| formula | space group | system | experiment | theory | remark | result |
|---|---|---|---|---|---|---|
| Pd | - | (111)-oriented surface, 6.8 Å slab | Pd (fcc, Fm-3m): mean surface energy 2.1 J/m² | PBEsol | doubtful: it includes the strain energy of another functional's geometry | surface energy 1.72 J/m2 |
| hcp Li | P6$_{3}$/mmc, no. 194 | (0001)-oriented surface, 10.0 Å slab | Li (bcc, Im-3m): work function 2.93 eV (298 K) | revPBE | - | work function 3.43 eV |
| Sb4Se3S3 | - | sheet | - | RPBE | - | electron affinity 4.18 eV |
| moganite (SiO$_{2}$) | - | - | volume 12.67 Å³/atom (298 K, diffraction) | SevenNet-0 (machine-learned potential) | - | volume 13.9 Å³/atom |
| orthorhombic Ga$_{2}$AlPAs$_{2}$ | Imm2, no. 44 | neutral phosphorus-on-gallium antisite defect (P$_{\mathrm{Ga}}$), 30-atom cell, chemical potentials of the pure elements | - | PBE | - | formation energy 2.44 eV |
| anatase HfO2 | I41/amd | - | HfO2 (phase not stated): formation enthalpy -1145 kJ/mol (298 K) | MACE-MPA-0+D3(BJ) (machine-learned potential) | - | formation energy -3.76 eV/atom |
| orthorhombic ZrTaMo | Cmmm, no. 65 | (010)-oriented surface, 6.9 Å slab | - | PBE | - | density of states within about 0.2 eV of the Fermi level 1.518 states/eV per atom |
| Mg3Zn2O5 | C2/m | Cu substituting for Zn, 1 in 6 | - | PBE | - | net spin moment of the cell 1 μB; largest spin moment on one atom 0.699 μB |